Within GGA-PBE, Ni2AlAs (Pmc21) (-3% biaxial strain in the (010) plane) is found to have a longest distance from Al to its first shell of neighbours of 2.530 Å and a strain normal to the (010) plane of 4.252 %. ordered InTe0.5S0.5 (Ima2) ((001) in-plane biaxial strain of +1.2%) was studied in GGA-PBEsol, where its longest distance from Te to its first shell of neighbours equals 2.824 Å and its strain normal to the (001) plane equals -0.810 %. ReS8Ti2W (Pmm2) was studied in r2SCAN+D3(BJ), where its density equals 5.473 g/cm³, its mean distance to the nearest neighbour equals 2.391 Å, its lattice constant a equals 3.199 Å, its lattice constant b equals 12.13 Å, its lattice constant c equals 5.645 Å and its mean distance from the Ti site to its 6 nearest neighbours equals 2.422 Å. Within Stillinger-Weber (force field), ordered CdS0.2Te0.8 (R3m) (+1.6% [11-20] uniaxial strain, lateral dimensions fixed) is found to have an energy relative to the unstrained cell of 1.957 meV/atom and a uniaxial stress, positive in tension of 1.220 GPa. Within GGA-PBE, double perovskite cesium sodium yttrium fluoride is found to have a lowest optical phonon at the zone centre (negative if imaginary) of 62.57 cm⁻¹. Within HSEsol, Ga2ScBN4 (Cm) (on the lattice of Ga2AlBN4) is found to have a calculated smallest direct gap of 3.727 eV. A two-dimensional (2D) nanosheet of SSeW was studied in PET-OMat-S (machine-learned potential), where its mean in-plane Young's modulus of the sheet equals 116.9 N/m. Within DFT-LDA, ordered Sn0.875Si0.125 (Cm) (remark: doubtful: it includes the strain energy of another functional's geometry) is found to have a formation energy of 0.1 eV/atom. Within GGA-PBEsol, ScInN2 (P4/mmm) (+1.5% uniaxial strain along [001]) is found to have a calculated smallest direct gap of 0.887 eV. AsNb3P2 (Cm) ((001) in-plane biaxial strain of +1.5%) was studied in PET-OMAD-S (machine-learned potential), where its volume equals 16 Å³/atom. Within revPBE, Pt2PdNiSi4 (Pm) is found to have a density of states within about 0.2 eV of the Fermi level of 0.312 states/eV per atom. In experiments on unstrained ZnSnO3 (R-3), the optical gap is 3.7 eV (at an unstated temperature, by optical absorption). ZnSnO3 (R32) (-2% biaxial strain in the (0001) plane) was studied in PBEsol+D3, where its calculated band gap equals 1.1 eV. AlCo2Nb (P4/mmm) was studied in r²SCAN, where its formation energy equals -0.3 eV/atom. Within r²SCAN, Tl3CoMnO8 (P21/m) is found to have a largest spin moment on one atom of 0.050 μB. Within GGA-PBE, Mn2FeNi (P4/mmm) (-0.75% uniaxial strain along [110]) is found to have a magnetic moment of 1.9 μB/atom. When PdSe2 (distorted pyrite-type orthorhombic, Pbca) is measured, the density is 6.77 g/cm³. pyrite palladium diselenide was studied in GGA-PBEsol, where its lattice constant a equals 6.151 Å, its density equals 7.546 g/cm³ and its mean distance to the nearest neighbour equals 2.491 Å.